Calculated properties

| crystal | space group | case | lab value | method | result |
|---|---|---|---|---|---|
| Zn4O3S | I-42m | - | - | MPB, on r2SCAN with the gap of HSE06 | minimum pitch between two waveguides at 1310 nm 1887 nm |
| calcium ferrite-type SrIn2O4 | - | - | - | HSE06 | net magnetic moment μ 0.00 μB/atom |
| In2GeTe | I-42d | - | - | HSE06 | theoretical bandgap 0.40 eV |
| Ca4Al6O12Te | I-43m | - | - | r2SCANh | theoretical smallest direct gap 4.26 eV; crystallographic density Dx 2.79 g/cm^3; energy relative to competing phases -3 meV atom⁻¹ |
| SrAl2S4 | Cccm | - | - | r2SCAN+rVV10 | atomic volume 23.2 Å3/atom |
| WNiB2 | Pnma | - | - | r2SCAN | net magnetic moment μ 0.00 μB/atom |
| Mg2GaAsN4 | Pmn21 | - | - | r2SCAN | lattice thermal conductivity along the most conductive direction at 300 K (BTE, r2SCAN) 66.66 W/(m K) |
| Os2Al3 | I4/mmm | - | - | r2SCAN | net magnetic moment μ 0.00 μB/atom |
| cryolite (Na3AlF6) | - | - | volume = 11.72 Å³/atom (diffraction) | r2SCAN | atomic volume 11.5 Å3/atom |
| Cr3B4 | Immm | - | linear thermal expansion coefficient = 11.8 10⁻⁶/K (Ta3B4 type) | r2SCAN, quasi-harmonic to first order | mean linear thermal expansion coefficient at 300 K from r2SCAN 6.0 ppm/°C; mean linear CTE (300–1000 K, r2SCAN) 7.6 ppm/°C; average Grüneisen parameter at 300 K (r2SCAN) 1.09; isochoric temperature derivative of pressure at 300 K from r2SCAN 3.67 MPa/K |
| cubic perovskite BaNbO3 | Pm-3m | (100) surface | - | r2SCAN+rVV10 | work function φ 1.96 eV |
| Lu3Al | P63/mmc | - | - | r2SCAN | atomic volume 24.6 Å3/atom |
| La4Sb2Te | I-42d | - | - | r2SCAN+rVV10, from the optical spectrum | plasma frequency ωp of the free electrons 1.86 eV |
| thortveitite-type Cd2V2O7 | - | - | - | r2SCANh | net magnetic moment μ 0.00 μB/atom |
| olivine-type CaYGaO4 | Pnma | temperature: 300 | - | Boltzmann equation in the hybrid HSE06 | average κL at 300 K (HSE06, BTE) 9.16 W/(m K); lowest directional lattice thermal conductivity at 300 K from the Boltzmann transport equation with HSE06 7.34 W/(m K); ratio of maximum to minimum directional lattice thermal conductivity at 300 K from the Boltzmann transport equation with HSE06 1.46; mode-averaged relative phonon linewidth ⟨Γ/ω⟩ (HSE06 + BTE, 300 K) 1.57 %; HSE06 BTE fraction of phonon thermal conductivity arising from intermode tunneling at 300 K 4.83 % |
| Ba7Ti2Nb4O21 | R-3m | - | - | r2SCAN with the gap of HSE06, with independent particles | film extinction coefficient at 193 nm 1.33; index of refraction of the film at 193 nm 2.33 |
| LaSc3Se6 | P21/m | - | - | Boltzmann equation in r2SCAN | lattice thermal conductivity (κxx + κyy + κzz)/3 at 300 K (r2SCAN, BTE) 2.04 W/(m K); lattice thermal conductivity along the least conductive direction at 300 K (BTE, r2SCAN) 1.23 W/(m K); ratio of maximum to minimum directional lattice thermal conductivity at 300 K from the Boltzmann transport equation with the r2SCAN functional 2.43; average phonon broadening relative to mode frequency at 300 K from the BTE with the r2SCAN functional 1.86 %; proportion of κL due to wave-like phonon tunnelling at 300 K (Boltzmann equation, r2SCAN) 13.09 % |
| Hf5C4N | C2/m | - | - | r2SCAN | E_f -1.32 eV per atom |
| MgHgTe2 | I-42d | temperature: 300 | - | Boltzmann equation in the hybrid HSE06 | Tr(κph)/3 at 300 K at the HSE06 level 1.17 W/(m K); lowest directional lattice thermal conductivity at 300 K from the Boltzmann transport equation with HSE06 1.15 W/(m K); ratio of maximum to minimum directional lattice thermal conductivity at 300 K from the Boltzmann transport equation with HSE06 1.04; mode-averaged relative phonon linewidth ⟨Γ/ω⟩ (HSE06 + BTE, 300 K) 3.11 %; HSE06 BTE fraction of phonon thermal conductivity arising from intermode tunneling at 300 K 5.97 % |
| ZrRhBi | F-43m | - | - | r2SCAN | lattice thermal conductivity along the a axis at 300 K from the Boltzmann transport equation with r2SCAN 12.85 W/(m K); lattice contribution to the thermal conductivity along b at 300 K (Boltzmann transport, r2SCAN meta-GGA) 12.85 W/(m K); lattice thermal conductivity along the c axis at 300 K (BTE, r2SCAN) 12.85 W/(m K); mean free path above which phonons carry half of the heat at 300 K (Boltzmann transport, r²SCAN) 87.6 nm; isotopically pure average lattice thermal conductivity at 300 K (r2SCAN, BTE) 12.98 W/(m K); relative weight of four-phonon processes in the scattering of heat-conducting phonons at 300 K (r2SCAN Boltzmann transport) 3.5 % |
| ThCo2Ni3 | Cmmm | - | - | r2SCAN | atomic volume 13.9 Å3/atom |
| Sr3Cr2S6 | R-3c | - | - | Boltzmann equation in r2SCAN | proportion of κL due to wave-like phonon tunnelling at 300 K (Boltzmann equation, r2SCAN) 13.23 %; mode-averaged phonon linewidth normalized by frequency at 300 K with the r2SCAN meta-GGA 2.1 % |
| Ga2Sn2Se5 | Pna21 | - | - | HSE06 | theoretical smallest direct gap 2.13 eV |
| Li4UO5 | I4/m | - | - | HSE06 | theoretical bandgap 4.04 eV |